Computed values

When an OTi$_{6}$(2$\bar{1}$$\bar{1}$2) slab (space group P$\bar{3}$1c, #163) is calculated with DFT (r2SCAN), the WF is 3.99 eV. When a Na$_{2}$O$_{2}$(10$\bar{1}$2) slab (space group P$\bar{6}$2m, #189) is calculated with DFT (r2SCAN) (remark: may be polar), the surface energy γ is 0.80 J/m2. We ran r²SCAN+DMFT at 600 K with a fixed double counting, paramagnetic on CrRhTi$_{2}$ (space group Fm$\bar{3}$m, #225) (double counting: fixed, bands: r2scan, kelvin: 600) and found that its E$_{g}$ (DMFT, paramagnetic) is 0.0 eV, its DMFT mass enhancement 1/Z is 1.40, its Sommerfeld parameter γ per f.u. in dynamical mean-field theory (DMFT) is 15.8 mJ/(mol K²), its long-time local moment from DMFT is 0.66 Bohr magnetons and its DMFT local moment μ$_{loc}$ (instantaneous) is 1.966 Bohr magnetons. We ran DFT (r2SCAN) on an OTi$_{4}$Zn$_{2}$(100) slab (space group Fd$\bar{3}$m, #227) and found that its surface energy γ is 1.86 J/m2. We ran DFT (r2SCAN) on an epsilon-Cu$_{3}$Sb(001) slab (space group Pmmn, #59) and found that its surface energy γ is 0.35 J/m2. When InCu<sub>2</sub>BS<sub>4</sub> (space group I-42m) is calculated with AFQMC on cohesion (against r²SCAN), the AFQMC correction to E$_{coh}$ is 0.01 eV/atom. When BiLa$_{3}$O$_{6}$ (space group P2$_{1}$/m, #11) is calculated with DFT (r2SCAN), the bulk modulus is 113 GPa. We ran DFT (r2SCAN) on the (112) HgLi<sub>2</sub>GeSe<sub>4</sub> surface (space group I-42m) and found that its surface energy γ is 0.40 J/m2. We ran PBEsol+DMFT at 600 K with a fixed double counting on CuGaMn (space group P6$_{3}$/mmc, #194) and found that its DMFT magnetic-ion character of the band-edge states (lesser of the two edge values, 0 if there is no gap or a broad band defines it) is 0.00 % and its average long-lived magnetic moment of the Mn atoms from DMFT is 3.34 Bohr magnetons. We ran r²SCAN+U+rVV10 on garnet-type Al$_{2}$Co$_{3}$O$_{12}$Si$_{3}$ and found that its formation enthalpy is -2.63 eV/atom. We ran r²SCAN+rVV10 on GeSc$_{2}$Te$_{4}$ (space group R$\bar{3}$m, #166) and found that its shear modulus is 21 GPa and its E-modulus is 53 GPa. When AlSiTe (space group R-3m) is calculated with diffusion Monte Carlo on cohesion (with LDA's fixed nodes), the DMC atomization energy per atom is 3.894 eV/atom. We ran DFT (r2SCAN) on Cu2SnSe2S (space group Cc) and found that its volume is 22.1 Å^3/atom. We ran DFT (r2SCAN) on LaPPt (space group P6$_{3}$/mmc, #194) and found that its magnetic moment per atom is 0.00 μB/atom. We ran derived from the RPA on formation and cohesion (on r²SCAN's orbitals) on SrLaMgTaO6 (space group Pc) and found that its ΔE$_{f}$ per O atom (RPA) is -5.65 eV. We ran DFT (r2SCAN) on Ga$_{3}$Mn (space group P4$_{2}$/mnm, #136) and found that its shear modulus is 58 GPa and its E-modulus is 140 GPa. We ran the RPA on the spins' coupling (on r²SCAN+U's orbitals) on BaFe$_{4}$MgO$_{7}$ (space group Cc, #9) and found that its energy of antiparallel relative to parallel spins in the random phase approximation is -155 meV per magnetic atom. We ran HSE06+D3 on As$_{4}$S$_{3}$ (space group Pnma, #62) and found that its computed smallest direct gap is 2.62 eV, its density ρ is 3.92 g/cm³ and its decomposition energy (negative if stable) is 36 meV/atom. In the lab, it shows a density of 3.58 g/cm³ (dimorphite (II), natural mineral). When NiIrO4 (space group Cmmm) is calculated with PBEsol+DMFT at 600 K, the DMFT magnetic-ion character of the band-edge states (lesser of the two edge values, 0 if there is no gap or a broad band defines it) is 0.00 %. When orthorhombic MnO$_{3}$Yb is calculated with hybrid DFT (HSE06), the computed smallest direct gap is 2.29 eV, the density ρ is 8.26 g/cm³ and the decomposition energy (negative if stable) is 51 meV/atom. When MnO3Yb (P63cm) is measured, the optical gap is 1.35 eV (powder, absorption edge). When a B$_{4}$Co$_{4}$Sr(310) slab (space group P4$_{2}$/n, #86) is calculated with DFT (r2SCAN), the surface energy γ is 1.56 J/m2. When CaInSb (space group P4/nmm, #129) is calculated with vdW-DF-cx, the density ρ is 5.08 g/cm³, the decomposition energy (negative if stable) is 119 meV/atom and the total DOS at the Fermi energy is 0.45 per eV per atom. When delta′-O$_{3}$SiSr (space group P2$_{1}$/c, #14) is calculated with diffusion Monte Carlo on cohesion (with LDA's fixed nodes), the DMC atomization energy per atom is 6.20 eV/atom. When Bi$_{2}$HgSn (space group P4/mmm, #123) is calculated with r²SCAN+rVV10, the volume is 30.9 Å^3/atom. We ran r²SCAN+rVV10 on O$_{4}$Pb$_{2}$Pt (space group Pbam, #55) and found that its formation enthalpy is -1.05 eV/atom. We ran r²SCAN+rVV10 on a CuIY(0001) slab (space group P$\bar{3}$m1, #164) and found that its WF is 4.31 eV. When H$_{3}$NiSc (space group Cmcm, #63) is calculated with DFT (r2SCAN) (remark: the magnetic order is undecided), the magnetic moment per atom is 0.14 μB/atom. We ran PBEsol+DMFT at 600 K with a fixed double counting, paramagnetic on C$_{2}$Nb$_{2}$Zr (space group R$\bar{3}$m, #166) (double counting: fixed, bands: pbesol, kelvin: 600) and found that its E$_{g}$ (DMFT, paramagnetic) is 0.0 eV, its DMFT mass enhancement 1/Z is 1.06, its Sommerfeld parameter γ per f.u. in dynamical mean-field theory (DMFT) is 3.5 mJ/(mol K²), its long-time local moment from DMFT is 0.00 Bohr magnetons and its DMFT local moment μ$_{loc}$ (instantaneous) is 1.667 Bohr magnetons. When Ag3SbS3 (space group P21/c) is calculated with hybrid DFT (HSE06), the formation enthalpy is -0.21 eV/atom. Experiment gives Ag3SbS3 (R3c) a formation enthalpy of -141 kJ/mol (powder, 298 K, EMF with solid electrolyte). When B$_{4}$Mn$_{2}$Mo$_{3}$Ti (space group Amm2, #38) is calculated with DFT (r2SCAN), the bulk modulus is 249 GPa. When MnSiTe$_{4}$Tl$_{2}$ (space group I$\bar{4}$2m, #121) is calculated with r²SCAN+rVV10, the magnetic moment per atom is 0.00 μB/atom. We ran DFT (r2SCAN) on half-Heusler AsCdLi and found that its magnetic moment per atom is 0.00 μB/atom.